At the BEEF-vdW level, Ta3TiW2C3 (P3m1, No. 156) shows a volume per atom of 13.3 Å³/atom.

At the r2SCAN+rVV10 level, Ir7Ag (Fm-3m) shows a volume per atom of 14.4 Å³/atom.

At the optB88-vdW level, Cu5AgP (P4/mmm, No. 123) shows a volume per atom of 13.7 Å³/atom.

According to PBEsol, CoAg (R-3m) (+1.6% biaxial strain in the (0001) plane) has a volume per atom of 14.0 Å³/atom.

According to PBEsol, ordered Cs1.5Na1.5Sb (P3m1, No. 156) has a volume per atom of 41.6 Å³/atom.

At the r2SCAN+D3(BJ) level, β-InSe (P63/mmc, No. 194) shows a volume per atom of 29.7 Å³/atom.

At the PBEsol level, In2AlP2As (P3m1) (+1.6% biaxial strain in the (0001) plane) shows a volume per atom of 25.1 Å³/atom.

At the SG4 level, La9Ni2Sn3 (P-3m1, No. 164) shows a volume per atom of 29.3 Å³/atom.

According to PBEsol, B2 PdAl (-1% axial strain in the [111] direction) has a volume per atom of 14.1 Å³/atom.

According to HSE06, Ba2SrCaP2O (Cmcm, No. 63) has a volume per atom of 27.0 Å³/atom.

At the rVV10 level, C2H8ClN5O (P-1) (at 6 GPa) shows a volume per atom of 7.8 Å³/atom. Experimentally, C2H8ClN5O (P-1) at ambient pressure has a volume of 9.67 Å³/atom (120 K, diffraction).

According to r2SCAN, InGaAl8As4P6 (Pm) (+1.5% biaxial strain in the (001) plane) has a volume per atom of 22.4 Å³/atom.

According to HSE06, SrTiV2O8 (P-3m1, No. 164) (initial space group P-3) has a volume per atom of 14.6 Å³/atom.

According to HSE06+D3(BJ), C4H6Te4 (P21/c, No. 14) has a volume per atom of 14.2 Å³/atom.

According to MS-B86bl, IrRhIn4 (P4/mmm, No. 123) has a volume per atom of 21.3 Å³/atom.

At the r2SCAN level, Rh3Ni2 (R-3m) shows a volume per atom of 12.7 Å³/atom.

According to r2SCAN, pyrochlore Bi2Sn2O7 has a volume per atom of 13.7 Å³/atom.

According to r2SCAN, Mg4Nb2Se9 (P63/m, No. 176) has a volume per atom of 23.9 Å³/atom.

At the PBEsol level, Be4ZnTe5 (I-4m2, No. 119) shows a volume per atom of 23.2 Å³/atom.

According to PET-MAD-S 1.6 (machine-learned potential), Mg2LaAs2 (P-3m1, No. 164) has a volume per atom of 24.2 Å³/atom.

According to PET-OMat-S (machine-learned potential), Ir7Mn2 (P-31m, No. 162) (remark: not the ground state) has a volume per atom of 14.1 Å³/atom.

According to MACE-MPA-0 (machine-learned potential), Pb3Si (Pmma, No. 51) has a volume per atom of 36.1 Å³/atom.

At the r2SCAN level, Ir3Si (I4/mcm) (+3% biaxial strain in the (001) plane) shows a volume per atom of 14.2 Å³/atom.

According to MACE-MPA-0+D3(BJ) (machine-learned potential), C4H16Cl6N2Pt (Immm, No. 71) has a volume per atom of 13.6 Å³/atom.

According to optB88-vdW, SrAg2Si2 (I4/mmm, No. 139) has a volume per atom of 20.8 Å³/atom. When SrAg2Si2 (I4/mmm) is measured, the volume is 20.11 Å³/atom (diffraction).

According to PBEsol, In2Ga2Al2PN5 (C2, No. 5) has a volume per atom of 13.6 Å³/atom.

At the EAM (force field) level, gamma-CuTi-type TiAg (+0.8% axial strain in the [110] direction) shows a volume per atom of 17.7 Å³/atom. Experiment gives unstrained TiAg (P4/mmm) a volume of 17.17 Å³/atom (diffraction).

According to optPBE-vdW, Nb2Ni (Cmmm) (Cmmm order) has a volume per atom of 15.8 Å³/atom.

At the LDA level, Fe2NiSn3 (Cmmm) shows a volume per atom of 16.4 Å³/atom.

According to PET-OMat-S (machine-learned potential), Hf2CN (P4/mmm, No. 123) has a volume per atom of 12.1 Å³/atom.

At the LDA level, La2AsBi (P4/mmm, No. 123) shows a volume per atom of 31.2 Å³/atom.

According to r2SCAN, ordered Mg0.125Hg0.5Zn0.375Se (P3m1, No. 156) has a volume per atom of 26.5 Å³/atom.